Q: What does HISS give for Nb2MoPd (space group P4/mmm, No. 123)?
A: The calculated band gap is 0.0 eV.

Q: What does DFT (r2SCAN) give for Al2SiS (space group I-42d, No. 122) (under uniaxial strain of +2% in the [100] direction)?
A: The energy relative to the unstrained cell is 1.764 meV/atom and the uniaxial stress, positive in tension is 1.359 GPa.

Q: What does r2SCAN+D3(BJ)-ATM give for AgTaO3 (space group R-3c)?
A: The highest zone-centre vibration of the computed cell is 932.1 cm⁻¹.

Task: estimate the r2SCAN+rVV10 result for MoNiGa (space group I4mm, No. 107).
Answer: density of states within about 0.2 eV of the Fermi level 0.634 states/eV per atom, mean Fermi velocity 3.871 10⁵ m/s, Drude plasma energy (mean over directions) 5.033 eV, Drude plasma energy (in the basal plane) 5.408 eV, Drude plasma energy (along c) 4.182 eV and resistivity times mean free path, ρλ (mean over directions) 9.582 10⁻¹⁶ Ω m²

Task: estimate the DFT (PBEsol) result for LiNbF6 (space group Fm-3m) (remark: without LO-TO splitting).
Answer: top optical phonon 687 cm-1

Q: What does r2SCAN+SOC give for M-type LuTaO4 (space group C2/c) (-2.4% biaxial strain in the (001) plane)?
A: The volume is 12 Å³/atom.
Experiment gives unstrained LuTaO4 (P2/c) a volume of 11.92 Å³/atom (diffraction).

Q: What does r2SCAN+D3(BJ) give for orthorhombic Sb2Se3 (space group Pnma, No. 62)?
A: The calculated band gap is 1.1 eV.
When it is measured, the band gap is 1.15 eV.

Q: What does LDA (VWN) give for LiTiRhSi (space group F-43m, No. 216)?
A: The mean electron mass is 0.72 m_e.

Task: estimate the rev-vdW-DF2 result for PtSe2I6 (space group P-1, No. 2) (remark: without LO-TO splitting).
Answer: top optical phonon 212 cm-1

Task: estimate the DFT (r2SCAN) result for Ta2WMo (space group F-43m, No. 216).
Answer: volume 17 Å³/atom

Task: estimate the r2SCAN+rVV10 result for K2TeBr3Cl3 (space group Cm, No. 8) (remark: doubtful).
Answer: mean electron mass 0.65 m_e

Task: estimate the DFT (r2SCAN) result for In4Bi (space group P-3m1, No. 164) (under uniaxial strain of +1.6% in the [1-100] direction).
Answer: calculated band gap 0.0 eV